Computed values

r²SCAN+U gives Li$_{4}$Fe$_{5}$Sb$_{3}$O$_{16}$ (Cm) a V/N of 11 Å^3/atom. r2SCAN meta-GGA predicts that YRhSn (Pnma) has a V/N of 21 Å^3/atom. r2SCAN meta-GGA gives AuCr4Se8 (F-43m) a V/N of 22 Å^3/atom. r2SCAN meta-GGA predicts that Cs$_{5}$Au$_{2}$ (C2/c) has a V/N of 60 Å^3/atom. r2SCAN meta-GGA gives V2MoMnB4 (Pmm2) a V/N of 9 Å^3/atom. r2SCAN meta-GGA predicts that Rh$_{3}$PdSn$_{4}$ (Pm) has a V/N of 19 Å^3/atom. r²SCAN+U gives Ca$_{2}$LaCu$_{2}$GaO$_{7}$ (P1) a V/N of 13 Å^3/atom. r2SCAN meta-GGA predicts that Sr2Rh2Zn (Immm) has a V/N of 22 Å^3/atom. r2SCAN meta-GGA gives V$_{12}$Zn$_{3}$Ga (Pmmm) a V/N of 14 Å^3/atom. r²SCAN+rVV10 gives ordered Hg$_{0.5}$Cd$_{0.5}$S (Pnma) a V/N of 24 Å^3/atom. r²SCAN+rVV10 predicts that C$_{9}$H$_{12}$N$_{2}$O$_{4}$ (Cc) has a V/N of 9 Å^3/atom. r²SCAN+rVV10 gives Cs$_{2}$LiPaSe$_{4}$ (P2/m) a V/N of 31 Å^3/atom. r²SCAN+rVV10 gives Ca$_{8}$SnBi$_{5}$ (I$\bar{4}$) a V/N of 32 Å^3/atom. r2SCAN meta-GGA predicts that Ag$_{3}$Zn$_{3}$Ga$_{2}$ (C2/m) has a V/N of 16 Å^3/atom. r2SCAN meta-GGA predicts that ScIrGaAl$_{4}$ (P4/mmm) has a V/N of 17 Å^3/atom. r²SCAN+rVV10 predicts that SnBi2Te (P4/nmm) has a V/N of 33 Å^3/atom. r2SCAN meta-GGA predicts that PdPtAuSn (F$\bar{4}$3m) has a V/N of 17 Å^3/atom. r2SCAN meta-GGA predicts that La$_{3}$Ni$_{4}$In$_{7}$ (C2/m) has a V/N of 22 Å^3/atom. As measured, VIr3 (Pm-3m) has a volume of 13.85 Å³/atom (diffraction). r2SCAN meta-GGA gives L12 VIr$_{3}$ a V/N of 14 Å^3/atom. r2SCAN meta-GGA predicts that SrCa$_{2}$Mg$_{2}$ (P4/mbm) has a V/N of 35 Å^3/atom. r2SCAN meta-GGA predicts that Ba$_{7}$Nb$_{6}$O$_{21}$ (R$\bar{3}$m) has a V/N of 14 Å^3/atom. r2SCAN meta-GGA predicts that HfRhAl$_{5}$ (P4/mmm) has a V/N of 17 Å^3/atom. r²SCAN+rVV10 predicts that KGe$_{2}$Cl$_{6}$ (C2/m) has a V/N of 28 Å^3/atom. r2SCAN meta-GGA predicts that TaPt$_{8}$ (I4/mmm) has a V/N of 15 Å^3/atom.